First-principles data

crystal & space group & case & method & remark & result & expt. \\
\hline
monoclinic AuAgSr$_2$O$_4$ & C2/m, no. 12 & - & HSE & - & theoretical smallest direct gap 3.086 eV; hole mass (harmonic mean over directions) 0.846 m_e; shear modulus (Hill average) 35.43 GPa; Young's modulus (Hill average) 93.85 GPa; Poisson's ratio (Hill average) 0.325; longitudinal speed of sound in a polycrystal 4.350 km/s & - \\
hexagonal NiTe & - & - & PET-OMAD-S (machine-learned potential) & - & shear modulus (Hill average) 36.38 GPa; Young's modulus (Hill average) 98.09 GPa; elastic constant C11 161.5 GPa; elastic constant C12 85.52 GPa; elastic constant C13 82.50 GPa; elastic constant C33 146.1 GPa & - \\
tetragonal Ga$_2$Se$_3$ & I4$_1$md, no. 109 & +2.4% (001) biaxial strain, out-of-plane dimension fixed & DFT-LDA & - & energy relative to the unstrained cell 7.459 meV/atom; mean in-plane stress, positive in tension 1.749 GPa & - \\
cubic ZrO & Fm-3m, no. 225 & lattice fixed to that of ZrC & HSE & - & density of states within about 0.2 eV of the Fermi level 0.457 states/eV per atom; mean Fermi velocity 6.840 10⁵ m/s & - \\
tetragonal NiLiBr$_4$ & I-4, no. 82 & - & PET-OMat-S (machine-learned potential) & - & formation energy -0.8 eV/atom & - \\
tetragonal Bi$_2$TmS$_4$Br & P4/mmm, no. 123 & - & r²SCAN & - & volume 26 Å³/atom & - \\
monoclinic AlGa$_2$B$_3$N$_2$Sb$_4$ & Cm, no. 8 & - & EV93 & - & density of states within about 0.4 eV of the Fermi level 0.196 states/eV per atom & - \\
cubic MnSi$_4$ & Im-3m, no. 229 & - & GGA-PBEsol & - & volume 14 Å³/atom & - \\
rhombohedral CuLaO$_3$ & R-3c, no. 167 & -1.5% (10-10) biaxial strain & GGA-PBEsol & - & lowest optical phonon at the zone centre (negative if imaginary) 72.56 cm⁻¹ & - \\
trigonal Sc$_2$H$_2$IBr$_3$ & P3m1, no. 156 & - & HSE06+D3 & without LO-TO splitting & highest zone-center phonon frequency 1012 cm-1 & - \\
In5AlSb6 & P-4m2 & - & GGA-PBEsol & doubtful & lattice thermal conductivity along the c axis at 300 K 6.984 W/(m K) & - \\
cubic InZnY$_2$ & Fm-3m, no. 225 & - & HSE & - & theoretical band gap 0.0 eV & - \\
rhombohedral AlCdSbSe & R3m, no. 160 & -3.6% (0001) biaxial strain & PET-OMat-S (machine-learned potential) & - & energy relative to the unstrained cell 22.96 meV/atom; mean in-plane stress, positive in tension -3.525 GPa & - \\
MoMn5 & C2/m & - & GGA-PBEsol & - & mean distance from the Mn site to its first shell of neighbours 2.603 Å & - \\
tetragonal YSc$_2$ & I4/mmm, no. 139 & - & revTPSS & - & density of states within about 0.2 eV of the Fermi level 1.820 states/eV per atom; mean Fermi velocity 2.424 10⁵ m/s & - \\
orthorhombic Ga$_3$ZrHf$_2$ & Cmmm, no. 65 & +0.75% (001) biaxial strain & HISS & - & density of states within about 0.2 eV of the Fermi level 0.492 states/eV per atom; energy relative to the unstrained cell 1.550 meV/atom; mean in-plane stress, positive in tension 1.609 GPa & - \\
HfZrSi & P4/nmm & - & r²SCAN & - & theoretical band gap 0.0 eV & - \\
tetragonal Ni$_2$Co$_2$GeSi & P4mm, no. 99 & - & HSE & - & net magnetic moment 0.6 μB/atom & - \\
tetragonal NiPdZrSi$_2$ & I-4m2, no. 119 & - & r²SCAN & - & density of states within about 0.2 eV of the Fermi level 0.558 states/eV per atom & - \\
monoclinic Bi$_2$Zn$_2$SrBa$_3$Sb$_2$ & Pm, no. 6 & - & PET-OMat-S (machine-learned potential) & - & lowest optical phonon at the zone centre (negative if imaginary) 33.05 cm⁻¹ & - \\
trigonal VTe$_2$ & P-3m1, no. 164 & - & BEEF-vdW & - & volume 27 Å³/atom & VTe2 (C2/m): volume 24.47 Å³/atom (diffraction) \\
tetragonal SnC & P4$_2$/mnm, no. 136 & +1% [001] uniaxial strain, lateral dimensions fixed & r²SCAN & doubtful & static dielectric constant 13 & - \\
tetragonal Ca$_3$BN$_3$ & P4/mmm, no. 123 & - & r2SCAN0 & - & volume 15 Å³/atom & volume 14.78 Å³/atom (diffraction) \\
Mg2Hg4Se3S3 & P1 & - & GGA-PBEsol & - & mean electron effective mass 0.06 m_e & - \\
monoclinic GaBr$_2$I & C2/m, no. 12 & 2 GPa & HSE06+D3 & - & lattice constant a 12.14 Å; lattice constant b 7.269 Å; lattice constant c 7.268 Å; density 4.471 g/cm³; mean distance to the nearest neighbour 2.359 Å; shortest distance from Br to its first shell of neighbours 2.263 Å & - \\
monoclinic Sn$_3$Si$_2$Ge$_2$C$_3$ & Cm, no. 8 & - & HSE & - & theoretical band gap 0.0 eV & - \\
In2AlGaS4 & C2 & - & HSE & doubtful: it includes the strain energy of another functional's geometry & formation energy -0.8 eV/atom & - \\
Ge6SSeTe4 & No. 156 & (0001) in-plane biaxial strain of -3%, no out-of-plane cell relaxation & rVV10 & without LO-TO splitting & highest zone-center phonon frequency 232 cm-1 & - \\
D022 Al$_3$Ta & - & under +1.5% shear between [100] and [001] & rSCAN & - & theoretical band gap 0.0 eV & unstrained Al3Ta (I4/mmm): band gap 0 eV (metallic, no gap) \\
SrCuCrAs2 & F222 & - & r2SCAN+rVV10 & - & theoretical band gap 0.0 eV & - \\
rhombohedral Zn$_5$CdMgSe$_7$ & R3m, no. 160 & - & r²SCAN & - & lattice constant a 4.070 Å; lattice constant c 70.35 Å; density 5.016 g/cm³; mean distance to the nearest neighbour 2.478 Å & - \\
MgZn5O6 & P-3m1 & +1% uniaxial strain along [0001], other dimensions held & GGA-PBEsol & - & energy relative to the unstrained cell 0.913 meV/atom; uniaxial stress, positive in tension 3.021 GPa & - \\